Within PBEsol, ordered CaAuSb0.75As0.25 (Imm2, No. 44) is found to have a cell volume per atom of 24.0 Å3/atom.

Within r2SCAN, ordered In0.5Ga0.5BN2 (I-42m, No. 121) is found to have a cell volume per atom of 9.2 Å3/atom.

Lu2S2Te (Immm, No. 71) was studied in HSE06, where its cell volume per atom equals 28.6 Å3/atom.

Within MACE-MPA-0+D3(BJ) (machine-learned potential), N (P63/mmc, No. 194) (at p = 1.5 GPa) is found to have a cell volume per atom of 18.3 Å3/atom.

Within vdW-DF3-opt2, TiZrNi (I4mm) is found to have a cell volume per atom of 16.2 Å3/atom.

ordered AlP0.8Sb0.2 (R3m, No. 160) (biaxial ε_∥ = +1%, (0001) plane) was studied in PET-OMAD-S (machine-learned potential), where its cell volume per atom equals 22.2 Å3/atom.

Mg2La2Ag3AuAl2 (C2, No. 5) was studied in SevenNet-0 (machine-learned potential), where its cell volume per atom equals 22.7 Å3/atom.

Within r²SCAN+SOC, TiV2 (I4/mmm) is found to have a cell volume per atom of 14.6 Å3/atom.

chalcopyrite CuAlSe2 (I-42d) (+2% biaxial strain in the (100) plane) was studied in PBEsol, where its cell volume per atom equals 21.6 Å3/atom. Measurements on unstrained CuAlSe2 (I-42d) find a volume of 21.54 Å³/atom (diffraction).

PdNiGe (P4/nmm, No. 129) (biaxial ε_∥ = -0.75%, (110) plane) was studied in PET-OMAD-S (machine-learned potential), where its cell volume per atom equals 13.1 Å3/atom.

Within N12, Mg2Hg3Se3Te2 (R3m) is found to have a cell volume per atom of 30.4 Å3/atom.

Within HSE06, CrSnO2 (P63/mmc) (+1.5% biaxial strain in the (11-20) plane) is found to have a cell volume per atom of 13.5 Å3/atom.

Within optB88-vdW, YSeI (Pmmn, No. 59) is found to have a cell volume per atom of 35.3 Å3/atom.

ordered ZnS0.25Se0.75 (Cm, No. 8) was studied in Stillinger-Weber (force field), where its cell volume per atom equals 22.1 Å3/atom.

wurtzite CdS (+1% uniaxial strain parallel to [11-20]) was studied in vdW-DF-C09, where its cell volume per atom equals 25.3 Å3/atom. In experiments on unstrained CdS (P63mc), the volume is 25.12 Å³/atom (diffraction).

Within PBEsol, ordered Sc0.5In0.5N (R3m, No. 160) is found to have a cell volume per atom of 14.8 Å3/atom.

Sn3MgO4 (Amm2, No. 38) was studied in r²SCAN+rVV10, where its cell volume per atom equals 17.1 Å3/atom.

Within optPBE-vdW, Mo2GaC (R3m, No. 160) is found to have a cell volume per atom of 13.5 Å3/atom.

Within HSE06, Ti8PbGe3 (Imm2, No. 44) (at p = 7.5 GPa) is found to have a cell volume per atom of 15.5 Å3/atom.

Within MACE-MPA-0 (machine-learned potential), BaNb2O6 (C2/m, No. 12) is found to have a cell volume per atom of 16.4 Å3/atom. As measured, BaNb2O6 (P21/c) has a volume of 13.86 Å³/atom (diffraction).

TiNbSnC (P-3m1) was studied in PET-OMat-S (machine-learned potential), where its cell volume per atom equals 15.6 Å3/atom.

Within rVV10, Ge3S4Se2 (P3m1, No. 156) is found to have a cell volume per atom of 21.5 Å3/atom.

Ni3C (R-3c, No. 167) (-1% uniaxial strain parallel to [11-20]) was studied in HSEsol, where its cell volume per atom equals 9.2 Å3/atom.

Within MACE-MPA-0 (machine-learned potential), ordered Ge0.25Si0.75 (I-42d, No. 122) (-3% uniaxial strain parallel to [100]) is found to have a cell volume per atom of 20.9 Å3/atom.